{"compound": "As₂GaIn₂P", "space_group": "Imm2, no. 44", "method": "MACE-MPA-0 (machine-learned potential)", "elastic Debye temperature [K]": 256.5}
{"compound": "ordered GeS₀.₅Se₀.₅", "space_group": "Pmc2₁, no. 26", "method": "DFT (LDA)", "calculated smallest direct gap [eV]": 1.183, "experimental value": "GeS0.5Se0.5 (alloy, Pnma): smallest direct gap 1.38 eV (polarised absorption and photoreflectance)"}
{"compound": "In₅N₂P₃", "space_group": "Cm, no. 8", "system": "Ru-for-In substitution (RuIn) (site 4 of 5), 1-in-15 replacement", "method": "DFT (r2SCAN)", "lattice constant a [Å]": 6.757, "lattice constant b [Å]": 3.901, "lattice constant c [Å]": 16.14, "mean distance from the doped site to its nearest neighbour [Å]": 1.842, "change in volume per atom [%]": -1.857}
{"compound": "Ge₂Si₃Sn", "space_group": "P3m1, no. 156", "system": "(112̄0) surface plane, 8.1-Å-thick slab passivated with hydrogen", "method": "hybrid DFT (HSE06)", "electron affinity [eV]": 3.19}
{"compound": "NbMoS2Se2", "space_group": "P-6m2", "system": "Sb substituting for Nb, 1 in 4", "method": "rev-vdW-DF2", "remark": "doubtful: it includes the strain energy of another functional's geometry", "substitution energy [eV]": 4.67}
{"compound": "ordered Ta₀.₈Nb₀.₂N", "space_group": "P6̄m2, no. 187", "method": "DFT (r2SCAN)", "lattice constant a [Å]": 2.939, "lattice constant c [Å]": 14.42}
{"compound": "Ir4Mn3Al", "space_group": "Im-3m", "system": "Ge substituting for Mn, 1 in 12", "method": "PET-OMat-S (machine-learned potential)", "substitution energy [eV]": -0.22}
{"compound": "ordered In₀.₅Ga₀.₅S", "space_group": "P6₃mc, no. 186", "method": "DFT (LDA)", "remark": "doubtful: it includes the strain energy of another functional's geometry", "formation energy [eV/atom]": -0.63}
{"compound": "ordered Sn₀.₅Ge₀.₂₅Si₀.₂₅", "space_group": "P3m1, no. 156", "system": "neutral O interstitial (Oᵢ), 32-atom simulation cell, with respect to the elemental phases", "method": "DFT (PBEsol)", "formation energy [eV]": -2.33}
{"compound": "GaInNSb", "space_group": "R3m, no. 160", "system": "(112̄0) surface plane, slab thickness = 3.9 Å", "method": "DFT (PBE)", "remark": "doubtful: it includes the strain energy of another functional's geometry", "surface energy [J/m2]": 0.24}
{"compound": "Hf2NiCu", "space_group": "Amm2", "system": "(010) surface, 4.8 Å film", "method": "DFT (PBEsol)", "surface energy [J/m2]": 2.07}
{"compound": "Ge₂PbSi", "space_group": "R3m, no. 160", "method": "PET-MAD-S 1.6 (machine-learned potential)", "elastic constant C44 [GPa]": 25.75}
{"compound": "Cr₂Nb", "space_group": "P6₃/mmc, no. 194", "method": "optB88-vdW", "remark": "doubtful: it includes the strain energy of another functional's geometry", "formation energy [eV/atom]": 0.00, "experimental value": "Cr2Nb (cubic, Fd-3m): formation enthalpy -20.9 kJ/mol (298 K)"}
{"compound": "fluorite-type nickel disilicide", "system": "(111) surface plane, slab thickness = 6.2 Å", "method": "rev-vdW-DF2", "density of states within about 0.2 eV of the Fermi level [states/eV per atom]": 0.429}
{"compound": "LaYSc2O6", "space_group": "Cm", "method": "MACE-MPA-0 (machine-learned potential)", "remark": "without LO-TO splitting", "highest zone-center phonon frequency [cm-1]": 607}
{"compound": "Hf₃Se₅Te", "space_group": "R3, no. 146", "system": "two-dimensional crystal, 1L", "method": "PBE+D3(BJ)", "calculated smallest direct gap [eV]": 1.258}
{"compound": "rock-salt zinc(II) oxide", "space_group": "Fm3̄m, no. 225", "system": "neutral O vacancy (VO), 32 atoms/cell", "method": "DFT (PBE)", "mean outward shift of the defect site's first shell of neighbours [Å]": -0.058, "largest shift of a host atom [Å]": 0.058}
{"compound": "AlAs₂B", "space_group": "R3m, no. 160", "system": "(112̄0) surface plane, slab thickness = 13.0 Å", "method": "DFT (r2SCAN)", "electron affinity [eV]": 4.49}
{"compound": "ordered TiGe₀.₂₅Si₁.₇₅", "space_group": "C2, no. 5", "method": "DFT (PBE)", "lattice constant a [Å]": 4.840, "lattice constant b [Å]": 8.299, "lattice constant c [Å]": 8.604, "β of the conventional cell [°]": 90.03}
{"compound": "AsGaInP", "space_group": "P3m1, no. 156", "method": "HSE06+D3(BJ)", "calculated smallest direct gap [eV]": 0.665}
{"compound": "Co₂FeMn₂Ni₇", "space_group": "Pm, no. 6", "method": "MACE-MPA-0 (machine-learned potential)", "transverse speed of sound in a polycrystal [km/s]": 3.406, "elastic Debye temperature [K]": 502.8}
{"compound": "AlCu", "space_group": "P6̄m2, no. 187", "system": "Ge-for-Al substitution (GeAl), 1-in-18 replacement", "method": "DFT (PBEsol)", "density of states within about 0.4 eV of the Fermi level [states/eV per atom]": 0.253}
{"compound": "CuSbS2", "space_group": "Pnma", "system": "(100) surface, 6.0 Å film", "method": "DFT (PBEsol)", "electron affinity [eV]": 4.77, "experimental value": "CuSbS2 (Pnma): electron affinity 3.43 eV (XPS)"}
{"compound": "B11 AgZr", "system": "Pd-for-Ag substitution (PdAg), 1-in-16 replacement", "method": "DFT (PBEsol)", "density of states within about 0.4 eV of the Fermi level [states/eV per atom]": 0.544}
{"compound": "Al₄As₃Bi", "space_group": "P3m1, no. 156", "system": "neutral Al vacancy (VAl) (site 3 of 4), 32-atom simulation cell, with respect to the elemental phases", "method": "DFT (PBEsol)", "formation energy [eV]": 1.46}
{"compound": "Sr2ZrPbO6", "space_group": "Fm-3m", "method": "TASK", "mean electron effective mass [m_e]": 0.36}
{"compound": "AlGa₅Se₆", "system": "two-dimensional crystal", "method": "DFT (PBE)", "remark": "doubtful", "ionization energy [eV]": 5.76}
{"compound": "ordered In₀.₅Al₀.₅As", "space_group": "P3m1, no. 156", "system": "(112̄0) surface plane, slab thickness = 8.3 Å", "method": "DFT (PBEsol)", "surface energy [J/m2]": 0.55}
{"compound": "ordered InP₀.₅As₀.₅", "space_group": "P3m1, no. 156", "system": "neutral P-on-In antisite (PIn) (next to 1 As and 3 P), 36-atom simulation cell, with respect to the elemental phases", "method": "DFT (PBEsol)", "remark": "doubtful", "formation energy [eV]": 2.12}
{"compound": "Cd2SSe", "space_group": "R3m", "system": "N substituting for S, 1 in 7", "method": "DFT (PBEsol)", "lattice constant a [Å]": 4.135, "lattice constant c [Å]": 20.57, "mean distance from the doped site to its 4 nearest neighbours [Å]": 2.152, "change in volume per atom [%]": -3.424}
{"compound": "Ca₃Cl₂Cu₂O₄", "space_group": "I4/mmm, no. 139", "system": "(101) surface plane, slab thickness = 7.6 Å", "method": "DFT (r2SCAN)", "remark": "doubtful: it includes the strain energy of another functional's geometry", "surface energy [J/m2]": 0.98}
{"compound": "Mo (molybdenum)", "system": "(001) surface plane, slab thickness = 11.0 Å", "method": "SCAN", "work function [eV]": 3.86, "experimental value": "work function 4.53 eV (bcc, single crystal, (001) face)"}